DFT results

Q: What does DFT-PBEsol give for LiCuZr2S4 [No. 10]?
A: The magnetic moment per atom is 0.00 Bohr magnetons per atom.

Task: estimate the rev-vdW-DF2 result for alpha-titanium nitride bromide.
Answer: magnetic moment per atom 0.00 Bohr magnetons per atom

Q: What does r2SCAN+U give for Co3NbO6 [No. 146]?
A: The ρ is 5.89 g/cm^3 and the ΔE vs. competing phases is 67 meV/atom.

Q: What does r2SCAN+U give for NaNiMnF6 [P1]?
A: The E_f is -2.65 eV atom⁻¹.

Q: What does DFT (r2SCAN) give for LuCo2Cr3S8 [No. 166]?
A: The V/N is 18.4 Å³/atom.

Q: What does r2SCAN+rVV10 give for NaYMgSe3 [R3m]?
A: The ρ is 4.04 g/cm^3, the ΔE vs. competing phases is 30 meV/atom and the cohesive energy per atom is 4.36 eV atom⁻¹.

Task: estimate the DFT (r2SCAN) result for La2Rh4As3P [No. 115].
Answer: E_f -1.11 eV atom⁻¹

Q: What does DFT-PBE give for TlPS3 [No. 71]?
A: The computed band gap is 1.72 eV.

Q: What does hybrid DFT (HSE06) give for Rb3KNa2P2 [P-3m1]?
A: The computed band gap is 0.93 eV.

Q: What does r2SCAN+U give for NaFe2Mo3O12 [P-1]?
A: The magnetic moment per atom is 0.00 Bohr magnetons per atom.

Q: What does DFT (r2SCAN) give for Cs2CaTe2 [No. 72]?
A: The ρ is 3.68 g/cm^3, the ΔE vs. competing phases is 33 meV/atom and the cohesive energy per atom is 3.09 eV atom⁻¹.

Task: estimate the hybrid DFT (HSE06) result for LiTiMnH6 [F-43m].
Answer: computed smallest direct gap 2.52 eV

Q: What does rev-vdW-DF2 give for ZrTiCl2 [No. 156]?
A: The magnetic moment per atom is 0.00 Bohr magnetons per atom.

Task: estimate the DFT (r2SCAN) result for LaBC5 [No. 20].
Answer: E_f -0.27 eV atom⁻¹

Q: What does r2SCAN+rVV10 give for Li2(HF)2(HF2)2·H2O [No. 5] (orbitals: F H Li O)?
A: The computed ΔE (lowest direct gap − fundamental gap, free-standing 1L) is 0.00 eV, the IP of the freestanding monolayer is 10.08 eV, the vacuum level difference across the freestanding monolayer is 0.00 eV, the computed ΔE_g (free-standing 1L − bulk) is 0.49 eV and the 2D magnetization M_2D of a freestanding layer is 0 μB per nm².

Q: What does r2SCAN+rVV10 give for dipotassium cyanamide (K2CN2) [No. 139]?
A: The V/N is 17.9 Å³/atom.

Task: estimate the r2SCAN+rVV10 result for Tl3PS3 [No. 160].
Answer: magnetic moment per atom 0.00 Bohr magnetons per atom

Q: What does r2SCAN+U give for CrVBr4 [No. 15]?
A: The ρ is 4.30 g/cm^3 and the ΔE vs. competing phases is 9 meV/atom.

Q: What does r2SCAN+U give for Na4CuFe3O8 [No. 166]?
A: The V/N is 10.5 Å³/atom.

Task: estimate the r2SCAN+U result for SrCaVO4 [No. 107].
Answer: E_f -3.00 eV atom⁻¹

Task: estimate the r2SCAN+rVV10 result for orthorhombic chromium(III) vanadate.
Answer: V/N 11.3 Å³/atom
Experiment gives it a volume of 11.38 Å³/atom (diffraction).

Task: estimate the DFT-PBE result for Fe8P [No. 148].
Answer: maximum local moment m_max 2.24 Bohr magnetons, net magnetization 2.02 T, absolute value of the spin polarization at E_F 3 % and energetic preference for ferromagnetism over the lowest-lying alternative ordering 118 meV per magnetic atom

Q: What does diffusion Monte Carlo on cohesion (with LDA's fixed nodes, against r2SCAN+rVV10) give for chlorine oxytrifluoride (ClOF3) [No. 8]?
A: The change in cohesive energy on going from DFT to diffusion QMC is -0.38 eV atom⁻¹.

Q: What does DFT (r2SCAN) give for Co2Pt [No. 63]?
A: The V/N is 12.5 Å³/atom.